Formula & Space group & Case & Theory & Remark & Result & experiment \\
\hline
LiF & Fm-3m & (001) surface, 5.9 Å film & HSE06+D3(BJ) & - & calculated Eg (direct) 8.521 eV & bulk LiF (Fm-3m): band gap = 13.6 eV (direct) \\
trigonal Ta2Nb3VN6 & P3 & - & GGA-PBEsol & - & atomic volume 11 Å³ per atom & - \\
TaNbO5 & Pmm2 & N substituting for O (site 3 of 6), 5% N & GGA-PBEsol & doubtful & largest single-site spin moment (m_max) 0.521 μ_B & - \\
cubic platinum diarsenide & Pa-3 & - & GGA-PBEsol & - & calculated HOMO-LUMO gap 0.195 eV & - \\
HfZrS6 & - & sheet & PET-OMAD-S+D3(BJ) (machine-learned potential) & - & enthalpy of formation -1.4 eV atom⁻¹ & - \\
B20 ruthenium monosilicide & - & - & revPBE & - & calculated largest spacing between adjacent energy levels near the Fermi level 0.224 eV; calculated HOMO-LUMO gap 0.224 eV & band gap = 0.26 eV (electrical transport) \\
monoclinic Li12Cl9IBr2 & C2/m & - & LAK & doubtful: it includes the strain energy of another functional's geometry & mixing enthalpy with respect to R-3m Li4Cl3Br and R-3m Li4Cl3I 1.124 meV atom⁻¹ & - \\
trigonal InGa2Al3P6 & P31m & neutral phosphorus vacancy (VP) (next to 3 Al and 1 Ga), pure-element reservoirs, 36-atom supercell & SevenNet-l3i5 (machine-learned potential) & - & E_f 3.7 eV & - \\
Sr3CdIrO6 & R-3c & Fe substituting for Ir, 1 in 4 & LDA & doubtful & electronic density of states near the Fermi level (within about 0.4 eV) 0.377 states/eV per atom; spin polarization ratio near the Fermi energy -42.54 %; net magnetic moment of the simulation cell (spin only) 4.692 μ_B & - \\
rhombohedral LiAgTa2O6 & R3 & neutral tantalum vacancy (VTa) (site 2 of 2), 40-atom simulation cell & revPBE & - & calculated largest spacing between adjacent energy levels near the Fermi level 1.948 eV; calculated HOMO-LUMO gap 0.000 eV & - \\
2H-indium monoarsenide & - & (10-10) surface plane, film 3.7 angstroms in thickness & GGA-PBEsol & - & average nearest-neighbor distance ⟨dNN⟩ 2.598 angstrom; film thickness measured between the outermost atomic centers 2.022 angstrom; closest atom–atom distance 2.598 angstrom & - \\
trigonal Ti2InN3 & P-3m1 & oxygen replacing nitrogen (ON) (next to 3 In and 3 Ti), 1-in-12 replacement & GGA-PBEsol & - & unit-cell parameter a 3.074 angstrom; c-axis lattice parameter 7.654 angstrom; mean dopant-site bond length (CN = 6) 2.287 angstrom; change in average atomic volume 0.297 % & - \\
ZrTiO4 & C2/m & (100) surface, 5.1 Å film & GGA-PBEsol & - & calculated Eg (direct) 2.487 eV & bulk ZrTiO4 (alloy, Pbcn): band gap = 3.65 eV (diffuse reflectance at room temperature) \\
trigonal Cd2HgS2Se & P3m1 & (11-20) surface plane, film 6.4 angstroms in thickness & MS2 & doubtful: it includes the strain energy of another functional's geometry & surface energy per unit area 0.3 J m-2 & - \\
zircon-type yttrium orthoarsenate & - & neutral interstitial arsenic (As_i), 36-atom simulation cell & GGA-PBEsol & - & maximum host-atom displacement Δr_max 1.317 angstrom & - \\
hexagonal NbWS2Te2 & P-6m2 & neutral interstitial tellurium (Te_i), pure-element reservoirs, 24-atom supercell & r²SCAN+rVV10 & doubtful: it includes the strain energy of another functional's geometry & E_f 3.8 eV & - \\
hexagonal cadmium(II) telluride & - & (11-20) surface plane, film 11.7 angstroms in thickness & HSE06@PBE & - & ionization energy 5.8 eV & CdTe (F-43m): ionisation energy = 5.72 eV \\
trigonal carborundum & P3m1 & antimony replacing silicon (SbSi) (site 2 of 5), 1-in-20 replacement & GGA-PBE & doubtful: it includes the strain energy of another functional's geometry & ΔE_sub 4.7 eV & - \\
trigonal Nb2TiMoN4 & P-3m1 & tungsten replacing titanium (WTi), 1-in-4 replacement & GGA-PBE & - & ΔE_sub 2.0 eV & - \\
beta-TaNO & P21/c & neutral N vacancy, 24-atom cell, from the pure elements & SevenNet-l3i5 (machine-learned potential) & - & E_f 3.1 eV & - \\
tetragonal PtNiSi & I-4m2 & (100) surface plane, film 3.9 angstroms in thickness & GGA-PBE & - & E_vac − EF 5.1 eV & - \\
η-AuSn4 & Ccce & (001) surface plane, film 13.0 angstroms in thickness & GGA-PBEsol & - & electronic density of states near the Fermi level (within about 0.2 eV) 0.471 states/eV per atom & - \\
cubic HfRh3 & Pm-3m & - & SevenNet-0 (machine-learned potential) & - & enthalpy of formation -0.8 eV atom⁻¹ & - \\
orthorhombic TaNb2N3 & Amm2 & hafnium replacing tantalum (HfTa), 1-in-5 replacement & PET-OMAD-S (machine-learned potential) & - & ΔE_sub -0.6 eV & - \\
Bi3Sb5S6Se6 & - & 2D slab & LDA & doubtful & electron affinity 4.9 eV & - \\
fluorite-type barium dichloride & - & - & GGA-PBEsol & - & enthalpy of formation -2.6 eV atom⁻¹ & BaCl2 (Pnma): formation enthalpy = -2.971 eV/atom (298.15 K) \\
t-zirconium oxide & - & (100) surface plane, film 5.4 angstroms in thickness & GGA-PBE & - & calculated energy band gap 2.6 eV & bulk ZrO2 (tetragonal, P42/nmc): band gap = 5.8 eV \\
In3Sb3Se4S2Te3 & - & sheet & PBE+D3 & doubtful: it includes the strain energy of another functional's geometry & enthalpy of formation -0.3 eV atom⁻¹ & - \\
monoclinic Sn2SSe3 & Pm & 2D slab, 2-layer slab & PBE+D2 & doubtful & ionization energy 6.1 eV & - \\
monoclinic In2GaAlO6 & Cm & - & r²SCAN & - & calculated energy band gap 2.5 eV & - \\
monoclinic HgZnS2 & P2 & - & r²SCAN & - & unit-cell parameter a 6.881 angstrom; cell parameter along the b axis 3.920 angstrom; c-axis lattice parameter 9.087 angstrom; β (conventional cell) 91.13 ° & - \\
tetragonal diiron arsenide & P4/nmm & (100) surface plane, film 7.3 angstroms in thickness & GGA-PBE & - & surface energy per unit area 1.3 J m-2 & - \\